crystal & symmetry & experimental value & functional & volume [Å³ per atom] \\
\hline
monoclinic In$_2$MnHfTiS$_6$ & C2, monoclinic & - & SevenNet-l3i5 (machine-learned potential) & 22.9 \\
Nb5Ag & P2/m & - & r²SCAN & 17.8 \\
monoclinic BiIn$_3$S$_6$ & P2$_1$/m, monoclinic & - & PET-OMat-S+D3(BJ) (machine-learned potential) & 22.9 \\
tetragonal RbNaS & P4/nmm, tetragonal & volume 27.78 Å³/atom (diffraction) & PBEsol & 27.2 \\
orthorhombic Zr$_2$Ti$_2$Al$_3$ & Cmmm, orthorhombic & - & r²SCAN & 17.9 \\
trigonal Zr$_2$CuZn$_6$ & P$\bar{3}$m1, trigonal & - & r²SCAN & 15.6 \\
orthorhombic In$_4$B$_4$P$_2$Sb$_5$As & Fmm2, orthorhombic & - & PBEsol & 22.5 \\
monoclinic Sn$_3$PtS$_8$ & P2/m, monoclinic & - & HSE06+D3 & 22.3 \\
Nb4CrN5 & I4/m & - & PBEsol & 10.2 \\
trigonal YSc$_2$Ag$_3$S$_6$ & P31m, trigonal & - & r²SCAN & 21.6 \\
orthorhombic Ti$_3$TaCo$_4$Si$_4$ & Pmm2, orthorhombic & - & PET-OMat-S (machine-learned potential) & 13.1 \\
CuZn2P2O8 & P-1 & - & r2SCAN+D3(BJ) & 10.9 \\
Cs2AlF5 & P4/mmm & Cs2AlF5 (Pmn21): volume 19.29 Å³/atom (295 K, diffraction) & LDA & 18.5 \\
Fe2Zr3Si4 & C2/m & - & PBEsol & 15.1 \\
monoclinic CsIBr & Cm, monoclinic & - & AM05 & 54.5 \\
tetragonal CoPt$_4$Ni & P4/mmm, tetragonal & - & r²SCAN & 13.9 \\